Calculated properties

formula & symmetry & case & theory & result & experiment \\
\hline
tetragonal KLa$_{2}$Mn$_{2}$O$_{7}$ & I4/mmm, No. 139 & (001) slab & DFT-r2SCAN & γ$_{surf}$ 0.6 J/m2 & - \\
monoclinic Sc$_{2}$ZrS$_{5}$ & C2/m, No. 12 & - & a learned potential, at 300 K with vibrations, on a structure that the potential relaxed and DFT didn't & finite-temperature volume V at room temperature (MLIP, vibrations included) 21.81 Å³ per atom & - \\
Ac2MnO4 & P42/ncm & - & r2SCAN+U & largest atom-resolved magnetic moment 4.04 μ_B; J$_{s}$ 0.00 T; ferromagnetic stabilization energy relative to the lowest competing magnetic order -60 meV per magnetic atom & - \\
orthorhombic K$_{2}$SnNb$_{3}$O$_{9}$ & Pmm2, No. 25 & - & DFT-r2SCAN & ΔH$_{f}$ -2.6 eV atom⁻¹ & - \\
monoclinic GeS & C2/m, No. 12 & - & r2SCAN+D4 with independent particles and HSE06's gap & difference in optical absorption threshold between polarizations 0.33 eV; theoretical maximum solar cell efficiency for a film 500 nm thick 13.3 %; independent-particle electronic dielectric constant 7.37; optical absorption coefficient α at 589 nm 0.89 per μm & GeS (Pnma): electronic permittivity = 14.8 (along c) \\
cubic Cu$_{2}$In$_{3}$Sn & Pn$\bar{3}$m, No. 224 & - & DFT-r2SCAN & volumetric mass density 7.75 g/cm3; energy relative to the most stable decomposition products 13 meV per atom; cohesion energy 3.08 eV atom⁻¹; D(E$_{F}$) 0.29 per eV per atom & - \\
monoclinic Ga$_{8}$Te$_{7}$Se$_{5}$ & Pm, No. 6 & (110) slab & r2SCAN+rVV10 & γ$_{surf}$ 0.4 J/m2 & - \\
tetragonal YSc$_{2}$Al$_{9}$ & P4/mmm, No. 123 & element: H & DFT-r2SCAN & average binding energy E$_{b}$ of H inserted into the lattice voids -0.07 eV; volume expansion upon H insertion 23.3 %; number of H atoms inserted per formula unit 8 & - \\